HLE17 run on wolframite-type ScTaO4 (P2/c), Nb substituting for Sc, 1 in 4 finished: calculated widest gap near the Fermi level = 2.801 eV, calculated gap between filled and empty levels = 0.637 eV
PBEsol+SOC run on UCu2As2 (P-3m1), Sn substituting for As, 1 in 18 finished: density of states within about 0.4 eV of the Fermi level = 0.997 states/eV per atom, net spin moment of the cell = 14.66 μB, largest spin moment on one atom = 1.657 μB, largest orbital moment on one atom, in size = 2.278 μB
hybrid DFT (HSE06) run on SnCdCs2Cl6 (Fm-3m, #225), substitutional iodine impurity at the chlorine site (I_Cl), 1-in-18 replacement (remark: doubtful: it includes the strain energy of another functional's geometry) finished: substitution energy = 0.93 eV
DFT-PBEsol run on TeSe2 (R-3m), sheet, 2 layers finished: calculated band gap = 0.29 eV
MS-PBEl run on HfPdSb (Pnma), (010) surface, 6.5 Å film finished: work function = 4.08 eV
DFT-PBEsol run on SnZnRh (F-43m, #216), substitutional aluminum impurity at the zinc site (Al_Zn), 1-in-8 replacement finished: substitution energy = -0.73 eV
r²SCAN+rVV10 run on AlGa5P4Sb2 (Pmm2, #25), substitutional germanium impurity at the phosphorus site (Ge_P) (next to 4 Ga), 1-in-8 replacement (remark: doubtful) finished: net spin moment of the cell = 0.333 μB, largest spin moment on one atom = 0.052 μB
DFT (r2SCAN) run on WNbTa6C4N4 (Fmm2, #42) finished: density = 13.85 g/cm³, mean distance to the nearest neighbour = 2.219 Å, lattice constant a = 5.743 Å, lattice constant b = 5.952 Å, lattice constant c = 20.58 Å, mean distance from Nb to its 6 nearest neighbours = 2.242 Å
DFT (r2SCAN) run on CdAg2GeSeTe3(010) surface (Cm, #8), slab thickness = 4.4 Å finished: ionization energy = 5.44 eV
r²SCAN+rVV10 run on CuSiO3 (Pmma, #51) (remark: not the ground state) finished: lattice constant a = 8.566 Å, lattice constant b = 2.831 Å, lattice constant c = 4.620 Å; vs experiment: a = 8.774, b = 2.833, c = 4.636 Å (orthorhombic, CuGeO3 type, powder, standard setting, X-ray diffraction, on the paper's own axes)
PET-OMat-S (machine-learned potential) run on Al4ZnAg3Ba2 (P-4m2, #115), neutral zinc-site vacancy (V_Zn), 40-atom cell, μi = μi(pure element) finished: formation energy = 1.02 eV
MACE-MPA-0+D3(BJ) (machine-learned potential) run on AlIrBaO6(11-20) surface (P312, #149), slab thickness = 7.6 Å finished: surface energy = 0.90 J/m²
DFT (LDA) run on V8Ti2GeSi5 (P1, #1), neutral titanium-on-vanadium antisite (Ti_V) (site 4 of 4), 32-atom cell, μi = μi(pure element) (remark: doubtful: it includes the strain energy of another functional's geometry) finished: formation energy = -0.46 eV
DFT (r2SCAN) run on TlFrCl3 (Fm-3m, #225) finished: calculated band gap = 1.30 eV
HISS run on Zn2YbAs2(11-20) surface (P-3m1, #164), slab thickness = 4.1 Å finished: calculated smallest direct gap = 2.175 eV
DFT (LDA) run on IrRu2Si3 (P4/mmm, #123), neutral ruthenium-site vacancy (V_Ru), 24-atom cell, μi = μi(pure element) (remark: doubtful: it includes the strain energy of another functional's geometry) finished: formation energy = 1.67 eV